DFT results

Formula; Space group; Case; Functional; Remark; Result; experiment
TiSiO4; F-43m; -; DFT-PBE; doubtful; electron effective mass 3.79 m₀; -
BaSrTi2O6 (barium strontium titanium oxide); Imm2; +0.75% equibiaxial strain in (001); DFT-PBEsol; -; "a-axis length 5.622 angstrom; unit cell dimension b 7.902 angstrom; cell length c 5.572 angstrom; ρ 5.590 g/cm³; average nearest-neighbor distance ⟨dNN⟩ 2.063 angstrom; shortest bond length from Ba to its first coordination sphere 2.726 angstrom"; -
TiO2; P3221; +1.6% biaxial strain in the (0001) plane, other dimensions held; Buckingham (force field); -; lowest zone-center optical phonon frequency (negative if imaginary) 83.03 cm^-1; -
corundum-type In2O3; R-3c; +1.2% biaxial strain in the (0001) plane; PET-OMAD-S+D3(BJ) (machine-learned potential); -; "E(ε) − E(0) 3.262 meV atom⁻¹; ⟨σ∥⟩ (tension positive) 3.524 GPa"; -
Si3Sb4; P6_3/m; -; PET-OMat-S (machine-learned potential); -; compression modulus 34 GPa; -
Li3PS2Se2; Fmm2; -4.5% axial strain along [001] at fixed cross-section; DFT-PBE; -; electron effective mass 0.58 m₀; -
Ag2TeO3; Pma2; -; DFT-PBE; doubtful: it includes the strain energy of another functional's geometry; formation enthalpy -0.40 eV atom⁻¹; -
Ba2InVO6 (barium indium vanadium oxide); P-3m1; -; PBE+U; -; cell volume per atom 14.3 Å^3/atom; -
Pb2SSe; P-1; -; DFT-r2SCAN; -; theoretical Eg 0.68 eV; PbS0.5Se0.5 (alloy, Fm-3m): band gap 0.33 eV (300 K)
Nb2MoReS8 (niobium molybdenum rhenium sulfide); Pmm2; uniaxially strained by +0.8% along [100]; PBE+D3(BJ); -; "a-axis length 3.230 angstrom; unit cell dimension b 11.92 angstrom; cell length c 5.544 angstrom; ρ 5.637 g/cm³; average nearest-neighbor distance ⟨dNN⟩ 2.408 angstrom; shortest bond length from Nb to its first coordination sphere 2.439 angstrom"; -
HfSiC2; P3m1; +2.25% shear strain between [1-100] and [0001]; DFT-PBE; without LO-TO splitting; top zone-centre optical mode 804 cm^-1; -
Heusler Ni2MnGe; -; -; DFT-PBE; -; cell volume per atom 12.2 Å^3/atom; -